DFT results

When Na3Bi2 (C2/c) (+2.4% uniaxial strain along [100]) is calculated with SevenNet-l3i5 (machine-learned potential), the mean atomic volume is 32 Å³/atom.

When Ba4KOSb3 (I4/mcm) is calculated with r2SCAN+D3(BJ)-ATM, the mean atomic volume is 36 Å³/atom.

We ran PBE on a nanosheet of ZnS (zinc sulfide) and found that its electron affinity is 3.5 eV.

When CMoSiZr (R3m) is calculated with r2SCAN, the ρ is 6.485 g/cc, the average nearest-neighbour interatomic distance is 2.303 angstrom, the lattice parameter a is 3.268 angstrom, the lattice constant c is 18.88 angstrom and the average nearest-neighbor distance at the 3-coordinate Zr site is 2.283 angstrom.

Experiment gives unstrained BN (F-43m) a volume of 5.91 Å³/atom (diffraction). We ran LDA on BN (Fmm2) (-3.6% biaxial strain in the (010) plane) and found that its mean atomic volume is 8 Å³/atom.

We ran PBE on Ga3Al3AsP5 (P1) (+4.5% shear strain between [100] and [001]) and found that its strain energy is 8.073 meV per atom and its shear stress σ_s is 2.708 GPa.

We ran PW91+U on CuEuO4Sr (I4mm) and found that its magnetic moment is 0.9 Bohr magnetons per atom.

We ran PBE+U on CoKNaO2 (Cccm) and found that its enthalpy of formation is -1.4 eV/atom.

When Ca (Im-3m) is calculated with PBE, the density of states N(E) averaged over approximately E_F ± 0.2 eV is 1.557 states/eV per atom, the Fermi velocity averaged over the Fermi surface is 3.132 10⁵ m/s, the c11 is 13.46 GPa, the c12 is 17.83 GPa and the c44 is 10.34 GPa.

When C2InY6Zn (P4/mmm) is calculated with PBEsol, the enthalpy of formation is -0.4 eV/atom.

Experiment gives AlGaO3 (alloy, R-3c) a band gap of 6.45 eV (film, XPS energy-loss onset). When AlGaO3 (Cm) (+3% uniaxial strain along [001]) is calculated with HSE06@PBE, the calculated E_g (direct) is 5.085 eV.

When Ge6O (P-31m) (at 20 GPa) is calculated with PBEsol, the lattice parameter a is 5.053 angstrom, the lattice constant c is 4.523 angstrom, the ρ is 7.499 g/cc, the average nearest-neighbour interatomic distance is 2.204 angstrom, the shortest Ge–neighbor distance in the first coordination shell is 2.204 angstrom and the longest Ge–neighbour distance in the first coordination sphere is 2.204 angstrom.

In experiments on CaO (Fm-3m), the smallest direct gap is 6.88 eV (NaCl structure, 2 K, at X). We ran HSE06 on CaO (calcium oxide) and found that its calculated E_g (direct) is 5.748 eV.

We ran rSCAN on Sr2PbNbO6 (Fm-3m) and found that its density of states N(E) averaged over approximately E_F ± 0.2 eV is 0.179 states/eV per atom.

We ran GFN1-xTB (tight binding) on GeSi3 (R3m) (+1.5% biaxial strain in the (0001) plane) and found that its strain energy is 5.209 meV per atom and its mean in-plane stress σ_∥ (positive = tensile) is 2.401 GPa.

When VN (vanadium nitride) (P63/mmc) (+0.5% biaxial strain in the (0001) plane) is calculated with PET-OMat-S (machine-learned potential) (remark: without LO-TO splitting), the maximum zone-center phonon frequency (no LO-TO splitting) is 669 cm-1.